First-principles data

- CuAu$_{3}$ (I4/mmm, tetragonal): r2SCAN Cu 3d projected DOS at the Fermi level (states/eV per Cu atom) 0.097, Au 5d projected DOS at the Fermi level (states/eV per Au atom) 0.080
- DyCr4Al8 (I4/mmm): r2SCAN (remark: 4f moments left out) d ln M/d ln V 1.00, incompressibility K 97.4 GPa
- ordered LaAu$_{2}$Ga$_{0.5}$Al$_{1.5}$ (P-4m2, tetragonal): r2SCAN ω$_{p}$ 4.80 eV, root-mean-square Fermi velocity 5.82 ×10⁵ m/s, λ × ρ$_{0}$ 13.3 ×10⁻¹⁶ Ω m², smallest principal plasma frequency 3.33 eV, ω$_{p}$,max 5.39 eV, figure of merit ρλ along the optimal transport axis 10.9 ×10⁻¹⁶ Ω m²
- C13H16N2O6 (P-1): r2SCAN + SOC energy separation of the spin-split valence bands 0.00 meV, spin-splitting coefficient α$_{VB}$ 0.00 eV Å, conduction-band spin splitting 0.00 meV, conduction band spin splitting parameter α$_{c}$ 0.00 eV Å
- Ra$_{2}$CaReO$_{6}$ (Fm-3m, cubic): r2SCAN real permittivity ε′ at 633 nm 4.3, imaginary part of the dielectric function at 633 nm 0.02
- FrAgMgS$_{2}$ (Cmme, orthorhombic): r2SCAN+rVV10 E$_{f}$ -1.18 eV atom⁻¹
- Ca$_{3}$MnGa$_{3}$Ge$_{2}$ (P-62m, hexagonal): r2SCAN mean Bader basin volume V$_{Bader}$ of Ca 13.8 Å3, mean Bader basin volume V$_{Bader}$ of Mn 19.0 Å3, mean Bader basin volume V$_{Bader}$ of Ga 22.7 Å3, mean Bader basin volume V$_{Bader}$ of Ge 29.1 Å3
- La$_{2}$NpO$_{6}$ (C2/m, monoclinic): r2SCAN E$_{f}$ -3.51 eV atom⁻¹
- Hf$_{6}$RhAs$_{2}$ (P-62m, hexagonal): r2SCAN shear modulus G 81.7 GPa, Young's modulus of elasticity 206 GPa, Poisson ratio 0.26, calculated density 12.7 g/cc, incompressibility K 145 GPa, Ranganathan–Ostoja-Starzewski anisotropy index 0.14
- LaYRh$_{4}$ (F-43m, cubic): r2SCAN imaginary part of the interband dielectric function at 3 eV 18, imaginary part of the interband dielectric function at 5 eV 9.2
- WPt$_{12}$In$_{3}$ (P4/mmm, tetragonal): r2SCAN E$_{f}$ -0.41 eV atom⁻¹
- B$_{3}$AsO$_{6}$ (C2, monoclinic): r2SCAN shear modulus G 39.2 GPa, Young's modulus of elasticity 96.0 GPa, Poisson ratio 0.23, calculated density 3.14 g/cc, incompressibility K 40.6 GPa, Ranganathan–Ostoja-Starzewski anisotropy index 8.4
- YSc$_{2}$Pd$_{9}$ (P4/mmm, tetragonal): r2SCAN Fermi-level density of states 0.52 per eV per atom
- Ba$_{4}$AlP$_{4}$ (P4$_{2}$/nmc, tetragonal): r2SCAN+rVV10 mean Bader basin volume V$_{Bader}$ of Ba 29.2 Å3, mean Bader basin volume V$_{Bader}$ of Al 6.4 Å3, mean Bader basin volume V$_{Bader}$ of P 39.8 Å3
- CrP (P-6m2): r2SCAN total magnetic moment per atom 0.00 μB/atom
- CaMg$_{2}$BiP (P3m1, trigonal): r2SCAN+rVV10 hull distance 65 meV/atom, atomization energy per atom 3.24 eV atom⁻¹, calculated density 4.30 g/cc, DFT+SOC formation energy -0.844 eV atom⁻¹
- ordered AgGa$_{0.5}$Al$_{1.5}$ (P6$_{3}$/mmc, hexagonal): r2SCAN wavelength of the reflectance dip 440 nm, reflectance at the dip 78 %
- MnGeBr4 (C2/m): r2SCAN+U+rVV10 distance between the nearest manganese and bromine atoms 2.70 angstrom, distance between the nearest germanium and bromine atoms 2.80 angstrom
- Pt$_{2}$GaSn (P2$_{1}$/m, monoclinic): r2SCAN C11 211 GPa, C12 107 GPa, C13 123 GPa, C22 340 GPa, C23 81.8 GPa, C33 175 GPa
- Zr$_{3}$SbN (Cmcm, orthorhombic): r2SCAN hyperbolic bandwidth 0.00 eV, mean imaginary dielectric constant ε₂ due to interband transitions at wavelengths of 800 to 2500 nm 36
- BaMoFeP$_{2}$ (I-4m2, tetragonal): r2SCAN reflectivity for light of wavelength 450 nm 44 %, reflectivity for light of wavelength 550 nm 41 %, reflectivity for light of wavelength 633 nm 40 %, reflectivity for light of wavelength 650 nm 41 %
- La2RhAg (P21/m): r2SCAN ω$_{p}$ 3.35 eV, root-mean-square Fermi velocity 4.01 ×10⁵ m/s, λ × ρ$_{0}$ 19.0 ×10⁻¹⁶ Ω m², smallest principal plasma frequency 2.87 eV, ω$_{p}$,max 4.03 eV, figure of merit ρλ along the optimal transport axis 13.7 ×10⁻¹⁶ Ω m²
- Cu$_{2}$AuAsS$_{4}$ (I-42m, tetragonal): HSE06 theoretical E$_{g}$^dir 0.72 eV, theoretical electronic band gap E$_{g}$ with SOC included 0.70 eV, theoretical lowest direct energy gap with spin–orbit effects 0.70 eV
- Bi2CoSnO6 (P21/c): r2SCAN+U hull distance 50 meV/atom, calculated density 8.93 g/cc, DFT+SOC formation energy -1.390 eV atom⁻¹
- Tm$_{5}$Ir$_{2}$ (C2/c, monoclinic): r2SCAN C46 -5.6 GPa
- ScFeGe (Pnma, orthorhombic): r2SCAN Sc 3d projected DOS at the Fermi level (states/eV per Sc atom) 0.63, Fe 3d projected DOS at the Fermi level (states/eV per Fe atom) 0.90, Ge 4s projected DOS at the Fermi level (states/eV per Ge atom) 0.010, Ge 4p projected DOS at the Fermi level (states/eV per Ge atom) 0.23
- vanadium(III) oxide (V$_{2}$O$_{3}$) (Iba2, orthorhombic): r2SCAN+U ∂E$_{g}$/∂p -10.8 meV/GPa, theoretical band gap volume deformation potential 2.30 eV, theoretical volume deformation potential of the minimum direct band gap 2.25 eV, d ln M/d ln V 0.24, incompressibility K 213 GPa [measured: V2O3 (R-3c): bulk modulus = 175 GPa (powder, X-ray diffraction under hydrostatic compression)]
- Cs3As5O9 (P31m): r2SCAN C11 28.3 GPa, C12 10.3 GPa, C13 10.9 GPa, C33 28.0 GPa, C44 9.0 GPa, C15 1.2 GPa
- La$_{3}$Rh$_{2}$Ga$_{3}$ (P-62m, hexagonal): r2SCAN La 5d projected DOS at the Fermi level (states/eV per La atom) 0.74, La 4f projected DOS at the Fermi level (states/eV per La atom) 0.11, Rh 4d projected DOS at the Fermi level (states/eV per Rh atom) 0.43, Ga 4s projected DOS at the Fermi level (states/eV per Ga atom) 0.029, Ga 4p projected DOS at the Fermi level (states/eV per Ga atom) 0.89
- Ni2PtGa (P4/mmm): r2SCAN hyperbolic bandwidth 0.00 eV, mean imaginary dielectric constant ε₂ due to interband transitions at wavelengths of 800 to 2500 nm 49
- Hf$_{4}$NbC$_{5}$ (R-3m, rhombohedral): r2SCAN Fermi-level density of states 0.21 per eV per atom
- Co$_{3}$(P$_{2}$O$_{7}$)$_{2}$ (P2$_{1}$/c, monoclinic): r2SCAN+U bulk modulus B$_{0}$ 68 GPa